{"formula": "Zn4La3Si2", "sg": "#189", "case": "lattice fixed to that of Sc3Zn4Si2", "xc": "r2SCAN meta-GGA", "⟨dNN⟩ [Å]": 2.616, "average La-site bond length (15 nearest neighbors) [Å]": 3.059}
{"formula": "Al2Cd2Te4Se", "sg": "#164", "xc": "vdW-DF-cx", "remark": "doubtful: the gap is so narrow that the bands may be inverted", "CBM effective mass [m₀]": 0.10}
{"formula": "Heusler SnNi2Hf", "xc": "HSE06 hybrid DFT", "incompressibility [GPa]": 167}
{"formula": "InAg", "sg": "#221", "xc": "r2SCAN meta-GGA", "formation enthalpy [eV per atom]": 0.1}
{"formula": "Cu3Nb2", "sg": "#129", "xc": "PET-OMat-S (machine-learned potential)", "GH [GPa]": 39.10, "VRH Young's modulus [GPa]": 107.9, "C11 [GPa]": 210.7, "C12 [GPa]": 115.4, "C13 [GPa]": 132.5, "C33 [GPa]": 174.2}
{"formula": "YMg4Na3", "sg": "#123", "xc": "r2SCAN meta-GGA", "remark": "without LO-TO splitting", "highest phonon wavenumber at q = 0 (without LO–TO splitting) [cm⁻¹]": 196}
{"formula": "SbPbF7", "sg": "#2", "xc": "rVV10", "mean atomic volume [Å³/atom]": 14}
{"formula": "ZrHfS3Se", "sg": "#6", "xc": "r2SCAN+rVV10", "remark": "doubtful: it includes the strain energy of another functional's geometry", "formation enthalpy [eV per atom]": -1.8}
{"formula": "Sn2Ge9Si5", "sg": "#160", "xc": "PET-OMat-S (machine-learned potential)", "wavenumber of the lowest-lying optical phonon at the Brillouin zone centre (negative if imaginary) [cm⁻¹]": 30.01}
{"formula": "Co4InNi", "sg": "P-6m2", "xc": "PET-OMat-S (machine-learned potential)", "C44 [GPa]": 60.99, "polycrystalline Poisson's ratio ν (Hill average)": 0.325, "longitudinal wave velocity of the polycrystalline aggregate [km/s]": 5.007, "polycrystalline transverse sound velocity [km/s]": 2.551, "Debye temperature from elastic constants [K]": 364.0}
{"formula": "C8H7IO2Ru", "sg": "#2", "xc": "r2SCAN+D3(BJ)", "CBM effective mass [m₀]": 1.90}
{"formula": "In2PdNi5", "sg": "#139", "xc": "HSE06 hybrid DFT", "remark": "doubtful", "C44 [GPa]": 40.04, "polycrystalline Poisson's ratio ν (Hill average)": 0.376, "longitudinal wave velocity of the polycrystalline aggregate [km/s]": 4.456, "polycrystalline transverse sound velocity [km/s]": 1.984, "Debye temperature from elastic constants [K]": 279.1}
{"formula": "Na2LiCoH6", "sg": "Fm-3m", "xc": "r2SCAN meta-GGA", "incompressibility [GPa]": 45}
{"formula": "wolframite indium niobate", "case": "uniaxial ε_[010] = +1.5%, ε⊥ = 0", "xc": "G0W0+BSE", "binding energy Eb of the lowest-energy direct exciton [eV]": 0.524, "lowest bright exciton energy [eV]": 4.804, "strong-absorption onset (α = 10 μm⁻¹) [eV]": 4.726, "optical reflectivity at a wavelength of 589 nm [%]": 15.22, "refractive index at 589 nm": 2.279}
{"formula": "cubic cesium lead chloride", "sg": "#221", "case": "uniaxially strained by +3% along [110]", "expt.": "unstrained CsPbCl3 (Pm-3m): volume 35.22 Å³/atom (diffraction)", "xc": "DFT-LDA", "mean atomic volume [Å³/atom]": 33}
{"formula": "RhTa", "sg": "#166", "xc": "r2SCAN meta-GGA", "formation enthalpy [eV per atom]": -0.2}
{"formula": "Re2Mo2S3Te5", "sg": "#156", "case": "at a pressure of 2 GPa", "xc": "HSE06 hybrid DFT", "calculated E_gap [eV]": 0.0}
{"formula": "TaHfCr2C2N2", "sg": "#12", "xc": "HSE12s", "calculated E_gap [eV]": 0.0}
{"formula": "AgMgCl3", "sg": "#148", "xc": "r2SCAN+D4", "remark": "doubtful: it includes the strain energy of another functional's geometry", "formation enthalpy [eV per atom]": -1.6}
{"formula": "CsSbN2", "sg": "#227", "case": "at a pressure of 2 GPa", "xc": "HSE06 hybrid DFT", "calculated E_gap [eV]": 1.7}
{"formula": "HgCd3SeTe3", "sg": "Cm", "xc": "HSE06 hybrid DFT", "average Hg-site bond length (4 nearest neighbors) [Å]": 2.800}
{"formula": "HgMn4S4Te", "sg": "#8", "xc": "PBEsol+DMFT", "largest lasting magnetic moment of any d shell in the paramagnetic regime [μB]": 4.800, "max. d-shell μ_inst [μB]": 4.821}
{"formula": "titanium orthosilicate", "sg": "#65", "case": "lattice fixed to that of GeSiO4", "xc": "HSE12s", "calculated E_gap [eV]": 3.1}
{"formula": "CaCd3O4", "sg": "#65", "xc": "B1WC", "calculated E_gap [eV]": 1.4}
{"formula": "NaCs2P", "sg": "#194", "case": "lattice fixed to that of Rb2NaP", "xc": "r2SCAN meta-GGA", "incompressibility [GPa]": 26}
{"formula": "Si5GeSn4", "sg": "#160", "case": "(10-10)-plane biaxial strain: +0.5%", "xc": "GFN1-xTB (tight binding)", "mean atomic volume [Å³/atom]": 27}
{"formula": "cubic VCaO3", "case": "lattice fixed to that of SrVO3", "xc": "DFT-LDA", "remark": "doubtful", "net magnetization [μB/atom]": 0.0}
{"formula": "Cu3YLa2O6", "sg": "#12", "case": "(001)-plane biaxial strain: +1.5%", "xc": "GGA-PBEsol", "remark": "doubtful", "CBM effective mass [m₀]": 0.73}
{"formula": "half-Heusler PtTiGe", "sg": "#216", "case": "uniaxially strained by +0.75% along [110]", "xc": "DD-RSH-CAM", "calculated E_gap [eV]": 1.4}
{"formula": "CuAg4Ir3", "sg": "#10", "xc": "DFT-LDA", "remark": "doubtful: it includes the strain energy of another functional's geometry", "formation enthalpy [eV per atom]": 0.5}
{"formula": "Cd3InTa2Pd18", "sg": "I4mm", "xc": "r2SCAN meta-GGA", "near-Fermi-level density of states (DOS, window half-width ≈ 0.4 eV) [states/eV per atom]": 0.578}
{"formula": "Pd2Ti4Si3Ge", "sg": "#38", "xc": "r2SCAN meta-GGA", "mean atomic volume [Å³/atom]": 15}